Computed values

1. Ir3PtGa4 in P4/mmm, neutral Ga vacancy (14-fold site), 32-atom cell, from the pure elements: r²SCAN formation enthalpy 1.71 eV
2. O7Sr2Ta2 in No. 63, Br-on-O substitution (Br_O) (site 4 of 5), 1 of 28 replaced: rev-vdW-DF2 calculated largest Eg near the Fermi energy 3.067 eV, calculated electronic gap between occupied and empty levels 0.000 eV [experiment: undoped O7Sr2Ta2 (Cmcm): band gap = 4.6 eV]
3. NaO6SrTa2 in No. 65, neutral missing Ta atom (V_Ta), 30-site supercell: r²SCAN mean outward NN displacement Δr around the defect 0.171 Å, maximum displacement of a host atom from its unrelaxed position 0.770 Å
4. Cd3Hg2S5 (010) surface in No. 44, t_film = 10.3 Å: Stillinger-Weber (force field) E_surf 0.66 J/m²
5. GaSiZr4 in No. 97, neutral missing Zr atom (V_Zr), 24-site supercell: r2SCAN+D3(BJ) average DOS within approximately ±0.4 eV of the Fermi level 0.856 states/eV per atom
6. O4PtSn in No. 10, neutral missing O atom (V_O) (next to 2 Pt and 1 Sn), 24-site supercell: HSE06 calculated largest Eg near the Fermi energy 1.514 eV, calculated electronic gap between occupied and empty levels 1.514 eV
7. InRu3Sc4 in No. 123, neutral missing In atom (V_In), 32-site supercell: r²SCAN mean outward NN displacement Δr around the defect -0.054 Å, maximum displacement of a host atom from its unrelaxed position 0.131 Å
8. Pt2Rh5 in No. 139: BLYP average DOS within approximately ±0.2 eV of the Fermi level 1.500 states/eV per atom
9. AlFe2 (001) surface in No. 141, t_film = 5.6 Å: r²SCAN average DOS within approximately ±0.2 eV of the Fermi level 0.542 states/eV per atom, spin polarization near the Fermi level -12.83 %, max. atomic spin moment ms 2.791 Bohr magnetons
10. V3Mn2Co in P4/mmm, (110) surface, 4.0 Å film: PBEsol vacuum work function 4.72 eV
11. Al3AsGaP3 in No. 38, neutral Ga-on-As antisite defect (Ga_As), 32 atoms per supercell, pure elements as reference: r²SCAN formation enthalpy 3.01 eV
12. Ba2GeSe4 in P21/m, P substituting for Se (site 2 of 3), 1 in 16: HSE06 (remark: doubtful: it includes the strain energy of another functional's geometry) substitutional energy 2.37 eV
13. AsF6K (11-20) surface in No. 166, t_film = 7.5 Å: HSE06 calculated band-gap energy 8.39 eV
14. Ge4Mg7Pb in No. 44, pair in the middle configuration: PBEsol (remark: doubtful) average DOS within approximately ±0.4 eV of the Fermi level 0.298 states/eV per atom
15. Ce4CuIn2Pt3 in No. 38: r²SCAN (remark: doubtful: the average over energy may be far from the value at the Fermi level itself, and can even change the other way) average DOS within approximately ±0.4 eV of the Fermi level 2.992 states/eV per atom
16. Fe5Ir (101) surface in No. 123, t_film = 10.7 Å: r²SCAN calculated band-gap energy 0.00 eV
17. N2OTaY in No. 26: r2SCAN+D3(BJ) (remark: doubtful) conduction-band effective mass 1.01 m_e
18. Sc2CrH6 in Fm-3m, (111) surface, 11.2 Å film: PET-OMat-S+D3(BJ) (machine-learned potential) E_surf 1.37 J/m²
19. Ge4SiSn (100) surface in No. 119, 8.2 Å film with H-terminated surfaces: HSE06 calculated band-gap energy 1.51 eV
20. BaCaOSb2Sr2 in No. 107: r²SCAN volume 31.3 Å3/atom
21. Cl2 F2 Pd1 Rb2 in Pmm2, orthorhombic, substitutional potassium on the rubidium site (site 2 of 2), sublattice concentration 1/8: r²SCAN a 3.899 Å, unit-cell parameter b 6.735 Å, lattice constant c 6.789 Å, average bond length at the dopant site (4 nearest neighbors) 2.864 Å, lattice volume change on a per-atom basis -1.155 %
22. thiogallate-type Al2CdS4, Zn-on-Al substitution (Zn_Al) (site 2 of 2), 1 of 10 replaced: WC total spin magnetic moment of the cell 0.998 Bohr magnetons, max. atomic spin moment ms 0.082 Bohr magnetons
23. Fe2SeTe3 in No. 6, neutral missing Se atom (V_Se), 24 atoms per supercell, pure elements as reference: LDA (remark: doubtful: it includes the strain energy of another functional's geometry) formation enthalpy 3.62 eV
24. NiSb7Te6 in No. 12, dopants on nearby sites: SOGGA (remark: doubtful) pair association energy (negative favors association) -0.060 eV